Task: estimate the LDA result for Hf2SSeTe2 (space group Cm, No. 8) (remark: doubtful: it includes the strain energy of another functional's geometry).
Answer: energy of formation -1.14 eV per atom

Q: What does PBEsol give for indium(II) selenide (InSe) (space group Pnnm, No. 58) (in the unit cell of InS) (remark: without LO-TO splitting)?
A: The top optical phonon is 245 cm⁻¹.
Experiment gives unstrained InSe (gamma (layered), R3m) a highest zone-centre phonon of 227 cm⁻¹ (Raman).

Q: What does PBE give for PtNiGe2 (space group Pmc21, No. 26)?
A: The density of states within about 0.2 eV of the Fermi level is 0.325 states/eV per atom.

Task: estimate the PBEsol result for Cu2KSe2 (space group I4/mmm, No. 139) (remark: without LO-TO splitting).
Answer: top optical phonon 199 cm⁻¹

Q: What does PBE give for Cd2HfSnO6 (space group R3, No. 146) (remark: without LO-TO splitting)?
A: The top optical phonon is 700 cm⁻¹.

Q: What does PBEsol give for beta-Si3N4 (space group P63/m) (+0.75% biaxial strain in the (11-20) plane)?
A: The lowest optical phonon at the zone centre (negative if imaginary) is 172.5 cm⁻¹, the mean electronic relative permittivity is 4.323 and the long-wavelength refractive index (mean over directions) is 2.079.
In the lab, unstrained Si3N4 (P63/m) shows an electronic permittivity of 4. In the lab, unstrained Si3N4 (β, P63/m) shows a refractive index of 2.05 (at 589 nm, least principal value).

Q: What does mBJ give for Mg2ZnO3 (space group P3m1) (-2.4% biaxial strain in the (0001) plane)?
A: The mean electron mass is 0.46 electron masses.

Q: What does PET-OMat-S (machine-learned potential) give for Pb3S2Se (space group P-3m1, No. 164) (-2% (0001) biaxial strain)?
A: The energy relative to the unstrained cell is 4.532 meV/atom and the mean in-plane stress, positive in tension is -1.307 GPa.

Task: estimate the PBE result for CsNdTe2 (space group R-3m, No. 166).
Answer: net moment 0.75 μB per atom

Q: What does PBE give for ordered MgS0.5Se0.5 (space group R-3m, No. 166)?
A: The calculated smallest direct gap is 2.498 eV.

Q: What does PBE give for HfZrNbN3 (space group I4mm, No. 107) (+0.8% (001) biaxial strain)?
A: The volume is 11.7 Å³ per atom.

Q: What does PBE give for ScTi4Fe5Sn5 (space group R3m)?
A: The volume is 18.8 Å³ per atom.

Task: estimate the r²SCAN result for rock-salt magnesium selenide (+1.5% [110] uniaxial strain) (remark: without LO-TO splitting).
Answer: top optical phonon 192 cm⁻¹

Q: What does r²SCAN give for Cu3Ni (space group Pm-3m, No. 221)?
A: The calculated band gap is 0.00 eV.
In experiments on Cu0.75Ni0.25 (alloy, Fm-3m), the band gap is 0 eV (metallic, no gap).

Q: What does HSE06@PBE give for WMoO6 (space group P4cc) (-0.8% biaxial strain in the (001) plane)?
A: The calculated smallest direct gap is 2.533 eV.

Q: What does PBE+D3(BJ) give for tantalum(IV) selenide (TaSe2) (space group P63/mmc, No. 194) (remark: without LO-TO splitting)?
A: The top optical phonon is 264 cm⁻¹.